DFT-PBEsol run on PbAl2CGe (P3m1) (remark: doubtful: it includes the strain energy of another functional's geometry) finished: formation energy = 0.19 eV per atom
PET-OMat-S (machine-learned potential) run on La5Si3 (I4/mcm) finished: formation energy = -0.60 eV per atom
DFT-PBE run on CsSn4As3 (cesium tin arsenide) (No. 123) finished: formation energy = -0.07 eV per atom
WC run on Cs2INRb2 (No. 6) (remark: doubtful: it includes the strain energy of another functional's geometry) finished: formation energy = -0.23 eV per atom
PBE+rVV10L run on SeTeW (No. 164) finished: formation energy = -0.27 eV per atom
DFT (LDA) run on AgP3 (silver phosphide) (No. 221) (remark: doubtful: it includes the strain energy of another functional's geometry) finished: formation energy = 0.70 eV per atom; vs measured: AgP3 (phase not stated): formation enthalpy = -69.49 kJ/mol
MACE-MPA-0 (machine-learned potential) run on La2YScO6 (P3m1) finished: formation energy = -3.53 eV per atom
TPSS run on Hf2SSe3 (P3m1) (remark: doubtful: it includes the strain energy of another functional's geometry) finished: formation energy = -1.43 eV per atom
BLYP+D3(BJ) run on SiO2 (I41/amd) finished: formation energy = -2.67 eV per atom; vs measured: SiO2 (P3121): formation enthalpy = -910.9 kJ/mol (298 K, Kubaschewski thermochemical tables)
DFT-PBEsol run on Ge3Hf3N8 (No. 6) (remark: doubtful) finished: formation energy = -0.77 eV per atom
PBE+U run on Li2CrNiO4 (lithium chromium nickel oxide) (No. 74) finished: formation energy = -1.98 eV per atom
DFT-PBE run on ScCu2GaO4 (scandium copper gallium oxide) (No. 164) finished: formation energy = -1.83 eV per atom
vdW-DF-cx run on S2Se2TaW (No. 156) (remark: doubtful: it includes the strain energy of another functional's geometry) finished: formation energy = -0.87 eV per atom
DFT-PBEsol run on ScAl2P3 (P-6m2) finished: formation energy = -0.71 eV per atom
MACE-MPA-0 (machine-learned potential) run on intermetallic W2NiAl5 (No. 123) finished: formation energy = -0.14 eV per atom
vdW-DF-cx run on D03 Fe3Ga, spins ferromagnetic (remark: doubtful: it includes the strain energy of another functional's geometry) finished: formation energy = -0.07 eV per atom
PET-OMAD-S (machine-learned potential) run on Nb4W2C3 (niobium tungsten carbide) (No. 12) finished: formation energy = -0.39 eV per atom
PET-MAD-S 1.6 (machine-learned potential) run on Al2NP (P-4m2) finished: formation energy = -0.92 eV per atom
PET-OMAD-S (machine-learned potential) run on intermetallic Na4HgTl3 (No. 115) finished: formation energy = -0.16 eV per atom
DFT-PBE run on Sc3AlO6 (scandium aluminum oxide) (No. 8) finished: formation energy = -3.30 eV per atom
PET-MAD-S 1.6 (machine-learned potential) run on AsNbSe4 (No. 65) finished: formation energy = -0.29 eV per atom
DFT-PBE run on intermetallic Ni6GaBi (No. 25) finished: formation energy = -0.05 eV per atom
DFT-PBE run on ZrW2MoSe8 (P-6m2) (remark: doubtful: it includes the strain energy of another functional's geometry) finished: formation energy = -0.67 eV per atom
r2SCAN+rVV10 run on ordered Ge0.25Sn0.75S0.75Se1.25 (No. 156) (remark: doubtful: it includes the strain energy of another functional's geometry) finished: formation energy = -0.39 eV per atom